Computed values

Ga4GeSb2Se in I-42m
functional: HSE06 hybrid DFT
computed min. direct gap: 0.72 eV
computed electronic band gap E_g with SOC included: 0.52 eV

V12Al3C8 in P63/mcm, hexagonal, nitrogen at an interstitial site (N_i)
functional: r2SCAN meta-GGA
E_bind (single N interstitial): 0.89 eV
excess volume of the cell with one added N atom over the pristine cell: 0.5 Å3
difference in total cell magnetic moment (with minus without one interstitial N atom): 0.00 μB

Sc3S4 in I4/mmm, tetragonal
functional: r2SCAN+rVV10
formation energy: -2.2 eV atom⁻¹

LaZrPt in P4/nmm, (001) surface
functional: the study of a molecule's splitting in DFT (r2SCAN, on a path from the gas that only a learned potential relaxed)
remark: on (001)
DFT-r2SCAN reaction barrier for H2S dissociation starting from the free molecule and clean surface: 0.00 eV

Bi3SbTe6 in R-3m, rhombohedral
functional: HSE06+D3
magnetization M: 0.0 μB per atom

AlHf4N3 in P63/mmc, hexagonal
functional: r2SCAN meta-GGA
modulus of elasticity in shear: 134 GPa
modulus of elasticity in tension: 330 GPa

Ga2Al4O9 in C2/m, monoclinic
functional: r2SCAN meta-GGA
density ρ: 4.48 g/cm^3
formation energy with respect to competing phases: 12 meV per atom
E_coh per atom: 5.92 eV atom⁻¹

(123)-oriented Ag2BeSiO4 surface in I-4, tetragonal
functional: r2SCAN meta-GGA
remark: may be polar
γ_surf: 0.9 J/m2

orthorhombic CaHfO3 in Pnma
functional: HSE06 hybrid DFT
computed energy gap: 6.2 eV

1T-HfS2 in P-3m1, (0001) surface
functional: r2SCAN+D4
VBM depth below vacuum: 6.7 eV

Cr2B in I4/mcm
functional: r2SCAN meta-GGA
modulus of elasticity in shear: 205 GPa
modulus of elasticity in tension: 506 GPa

Ce4Ge2Bi in I-42d, tetragonal
functional: r2SCAN+rVV10
largest local moment: 1.08 μB
magnetic polarization J: 0.28 T
absolute DOS spin polarization at E_F: 97 %
energy change from FM to the most stable non-FM ordering: 13 meV per magnetic atom

L12 Zr3Al
functional: r2SCAN+rVV10
density ρ: 6.01 g/cm^3
formation energy with respect to competing phases: -12 meV per atom
E_coh per atom: 5.73 eV atom⁻¹
DOS(E_F): 0.67 per eV per atom
experiment: density = 5.971 g/cm³ (X-ray density)

(130)-oriented YSc2O4 surface in Cmcm, orthorhombic
functional: r2SCAN meta-GGA
H2 adsorption energy ΔE_ads in the molecular state from r2SCAN: -0.12 eV

Ag2SnTe3 in Cc, monoclinic
functional: r2SCAN+rVV10
bulk modulus B: 43 GPa

Al6Ge5 in R-3c, rhombohedral
functional: r2SCAN meta-GGA
magnetization M: 0.0 μB per atom

KPrSiSe4 in P21, monoclinic
functional: r2SCAN meta-GGA
remark: 4f levels left out
computed energy gap: 2.5 eV

Li4Cu3Ni3Te2O16 in Cm, monoclinic
functional: r2SCAN meta-GGA
modulus of elasticity in shear: 54 GPa
modulus of elasticity in tension: 144 GPa

(301)-oriented NbMo4Si3 surface in I4/mcm, tetragonal
functional: r2SCAN meta-GGA
γ_surf: 2.5 J/m2

Cu2HgSnTe3S in Cm, monoclinic
functional: HSE06 hybrid DFT
p-type Fermi surface complexity factor calculated with the HSE06 hybrid functional: 0.8
HSE06 hole effective mass along the lightest direction: 0.23 m0
HSE06 hole effective mass along the heaviest direction: 0.85 m0
minimum same-k energy spacing between the topmost valence band and the next near the valence band maximum in HSE06: 0.04 eV
assured HSE06 complexity factor for holes: 0.8
assured HSE06 hole DOS effective mass: 0.36 m0

MoRu3 in P63/mmc, hexagonal
functional: GGA-PBEsol
volume: 14 A^3/atom

Fe3Ni20B6 in Fm-3m
functional: r2SCAN meta-GGA
volume: 10 A^3/atom

CrGe2 in P6222, hexagonal
functional: GGA-PBEsol
modulus of elasticity in shear: 109 GPa
modulus of elasticity in tension: 268 GPa

ZrFe5Si3 in P63/m, hexagonal
functional: r2SCAN meta-GGA
bulk modulus B: 153 GPa

Mg7CuZn16As16 in C2/m, monoclinic
functional: B3LYP
density ρ: 5.14 g/cm^3
formation energy with respect to competing phases: 77 meV per atom

(011)-oriented Y3Co2Ga9 surface in Immm, orthorhombic
functional: r2SCAN meta-GGA
vacuum work function: 4.2 eV

Pb16Zn4HfTi3Nb8O48 in Cm, monoclinic
functional: r2SCAN meta-GGA
density ρ: 8.24 g/cm^3
formation energy with respect to competing phases: 36 meV per atom
E_coh per atom: 5.44 eV atom⁻¹

BaLa2ZnO5 in I4/mcm, tetragonal
functional: G0W0 with the Bethe-Salpeter equation (from r2SCAN)
remark: estimated for the indirect exciton, with the direct one at 5.12 eV
computed G0W0+BSE optical gap: 4.87 eV
experiment: optical gap = 4.7 eV (roughly, from a Tauc plot for an indirect gap, at an unstated temperature, by diffuse reflectance, on a powder)

CdAlSbTe in Pmn21, orthorhombic
functional: HSE06+D3
computed min. direct gap: 2.06 eV
computed electronic band gap E_g with SOC included: 1.82 eV
density ρ: 5.30 g/cm^3
formation energy with respect to competing phases: 7 meV per atom

GePN3 in P21, monoclinic
functional: r2SCAN meta-GGA
magnetization M: 0.0 μB per atom

SmAgO2 in R-3m, rhombohedral
functional: the study of doping limits (r2SCAN, against HSE06's band edges)
n-type dopability limit below the conduction-band minimum (CBM): 1.48 eV
p-type pinning energy relative to the VBM: 0.53 eV

DyPdGa in Pnma
functional: r2SCAN meta-GGA
remark: 4f levels left out
computed energy gap: 0.0 eV